| Compound | Symmetry | Theory | Bulk modulus K [GPa] | lab value |
|---|---|---|---|---|
| Na6OTe2 | P-3m1 | MACE-MPA-0 (machine-learned potential) | 26 | - |
| ZrTi4Fe5 | P4/mmm | MACE-MPA-0 (machine-learned potential) | 172 | - |
| MnRhP | #62 | PET-OMat-S (machine-learned potential) | 171 | MnRhP (P-62m): bulk modulus 213.5 GPa (high-pressure X-ray diffraction) |
| ScAgTe₂O₈ | #65 | DFT-PBEsol | 145 | - |